We ran DFT (PBEsol) on cubic LiFe₂Si (space group Fm-3m, #225) and found that its incompressibility is 174 GPa.
When LiSrCuF6 (space group P312) is calculated with DFT-LDA, the effective mass of electrons is 3.56 m_e.
When hexagonal Ti₃Ir₂Ga₃ (space group P-62m, #189) (on the lattice of Ti3Co2Ga3) is calculated with BEEF-vdW, the density of states N(E) averaged over approximately EF ± 0.2 eV is 0.415 states/eV per atom.
We ran DFT-LDA on chalcopyrite copper gallium selenide and found that its volume per atom is 21.0 Å³/atom. When CuGaSe2 (I-42d) is measured, the volume is 21.76 Å³/atom (293 K, diffraction).
When In3AlN4 (space group P-43m) (-1% biaxial strain in the (001) plane) is calculated with PET-MAD-S 1.6 (machine-learned potential), the volume per atom is 14.0 Å³/atom.
When orthorhombic Ti₂WAl₅ (space group Pmmm, #47) is calculated with hybrid DFT (HSE06), the density of states N(E) averaged over approximately EF ± 0.2 eV is 0.380 states/eV per atom.
When cubic CoPtSi (space group F-43m, #216) (on the lattice of IrPtSi) is calculated with hybrid DFT (HSE06), the density of states N(E) averaged over approximately EF ± 0.2 eV is 0.319 states/eV per atom and the highest spin moment of any atom is 0.000 μB.
We ran DFT-LDA on CsCl-type ScRu and found that its incompressibility is 169 GPa.